First-principles data

| Formula | Symmetry | System | Functional | Remark | Result | experimental value |
|---|---|---|---|---|---|---|
| AlInO6Zn3 | R3m, rhombohedral | (0001) in-plane biaxial strain of +2%, no out-of-plane cell relaxation | DFT-PBE | - | computed smallest direct gap 1.198 eV | - |
| HfN | P6_3mc, hexagonal | - | DFT-PBEsol | - | formation energy -1.35 eV per atom | HfN (Fm-3m): formation enthalpy = -371 kJ/mol, or -1.92 eV/atom |
| beta-Ge3N4 | - | starting from the P63 structure | revTPSS | - | computed band gap 1.92 eV | - |
| C2SiZr | Cm, monoclinic | at a pressure of 6 GPa | DFT-PBE | - | lattice constant a 26.94 Å; lattice constant b 3.213 Å; lattice constant c 5.498 Å; density 5.003 g/cm³; mean distance to the nearest neighbour 1.979 Å; shortest distance from Si to its first shell of neighbours 1.790 Å | - |
| AlIn3AsSb3 | R3m | - | PET-OMat-S+D3(BJ) (machine-learned potential) | - | volume 31.8 Å³ per atom | - |
| GeSi4 | R-3m | +5.4% shear strain between [11-20] and [1-100] | DFT-PBEsol | - | mean distance to the nearest neighbour 2.348 Å; shortest distance from Ge to its first shell of neighbours 2.363 Å; longest distance from Ge to its first shell of neighbours 2.404 Å | - |
| NaCaBr3 | Pm-3m | - | DFT-PBEsol | - | volume 34.7 Å³ per atom | - |
| NiO6Sr2Te | I4/m, tetragonal | - | DFT-r2SCAN | not the ground state; doubtful: it includes the strain energy of another functional's geometry | formation energy -2.13 eV per atom | - |
| As3GaIn2 | I-4m2, tetragonal | (001) in-plane biaxial strain of +1.2% | DFT-PBEsol | - | strain normal to the (001) plane -1.294 % | - |
| C2NbTa | P-6m2, hexagonal | - | DFT-PBEsol | - | density of states within about 0.2 eV of the Fermi level 0.437 states/eV per atom; mean Fermi velocity 6.072 10⁵ m/s | - |
| Fe2GeS2Se | Pc | -2.4% uniaxial strain along [001] | AM05 | doubtful | hole mass (harmonic mean over directions) 0.551 m_e | - |
| hexagonal BN | - | -3% uniaxial deformation along [1-100] | DFT (LDA) | doubtful: the cell may not be fully relaxed | computed smallest direct gap 3.450 eV | BN (hexagonal layered, P63/mmc): smallest direct gap = 6.36 eV (film, 300 K, photocurrent excitation spectroscopy) |